Sn4C3Ge in P-43m | MACE-MPA-0 (machine-learned potential) (remark: without LO-TO splitting) | top zone-centre optical mode 493 cm⁻¹
tin monoselenide, ultrathin sheet | rSCAN (remark: without LO-TO splitting) | top zone-centre optical mode 236 cm⁻¹
quartz (silica) in P3_221, +2% biaxial strain parallel to (0001) | DFT-PBE (remark: without LO-TO splitting) | top zone-centre optical mode 1142 cm⁻¹; vs measured: unstrained SiO2 (P3221): highest zone-centre phonon 1157 cm⁻¹ (1.5 K, infrared reflectivity fit)
AlGaSb2 in P3m1, (10-10)-plane biaxial strain: -1.5%, cell clamped out of plane | DFT-PBEsol (remark: without LO-TO splitting) | top zone-centre optical mode 336 cm⁻¹
Th2SbN2 in I4/mmm | DFT-r2SCAN (remark: without LO-TO splitting) | top zone-centre optical mode 554 cm⁻¹
LiK2Sb in Cmcm | PET-OMAD-S (machine-learned potential) (remark: without LO-TO splitting) | top zone-centre optical mode 444 cm⁻¹
Hf2N2Te in P-3m1 | SevenNet-0 (machine-learned potential) (remark: without LO-TO splitting) | top zone-centre optical mode 502 cm⁻¹
PtIn2 in Fm-3m | PET-OMat-S (machine-learned potential) (remark: without LO-TO splitting) | top zone-centre optical mode 127 cm⁻¹